DFT results

We ran DFT (r2SCAN) on the (110) surface plane of Y₂CuGa (#225) (9.9 Å film) (remark: doubtful) and found that its near-Fermi-level density of states (DOS, window half-width ≈ 0.2 eV) is 0.673 states/eV per atom. We ran DFT (PBEsol) on Pt on the Pd site (Pt_Pd) (site 2 of 4) in WPd₉Zn₂ (#123) (1 in 36) and found that its near-Fermi-level density of states (DOS, window half-width ≈ 0.4 eV) is 0.684 states/eV per atom. We ran hybrid DFT (HSE06) on the (100) surface plane of Ba₄SbTe₂Br (#139) (6.9 Å film) and found that its theoretical bandgap energy is 1.6 eV. When a neutral Te-on-S antisite (Te_S) (site 5 of 7) in ordered MoS₁.₇₅Te₀.₂₅ (#8) (24-atom cell) is calculated with r²SCAN+D3(BJ), the mean outward relaxation of the nearest neighbours around the defect is 0.074 Å and the greatest distance moved by any host atom is 0.085 Å. We ran SG4 on the (11-20) surface of BaAuO2 (R-3m) (10.4 Å film) and found that its near-Fermi-level density of states (DOS, window half-width ≈ 0.2 eV) is 1.603 states/eV per atom. When the (110) surface plane of LaYAgCu (#216) (7.6 Å film) is calculated with DFT (r2SCAN), the mean NN distance is 3.002 Å, the film thickness t from the outermost nuclear positions is 5.384 Å and the shortest interatomic distance is 2.831 Å. We ran DFT (r2SCAN) on the (11-20) surface plane of PtNiAgAl₃ (#156) (5.8 Å film) and found that its mean NN distance is 2.452 Å, its film thickness t from the outermost nuclear positions is 4.236 Å and its shortest interatomic distance is 2.333 Å. We ran hybrid DFT (HSE06) on the (010) surface plane of FeZn₂ (#63) (13.9 Å film) and found that its net magnetization is 0.9 μB per atom. Experimentally, K2HgSnSe4 (I-42m) has a volume of 28.27 Å³/atom (diffraction). We ran hybrid DFT (HSE06) on K₂HgSnSe₄ (#121) and found that its average volume per atom is 30 Å³ per atom. When the (100) surface plane of Sc₅PSe₄ (#87) (12.8 Å film) is calculated with HSE03 (remark: doubtful: it includes the strain energy of another functional's geometry), the γ_surf is 0.9 J/m². We ran r²SCAN+SOC on the (110) surface of TiTaNbRu3 (P4mm) (4.3 Å film) and found that its electron work function is 4.4 eV. When Ti₁₂Al₂SnPb (#156) is calculated with optB88-vdW (remark: doubtful: it includes the strain energy of another functional's geometry), the heat of formation is -0.2 eV per atom.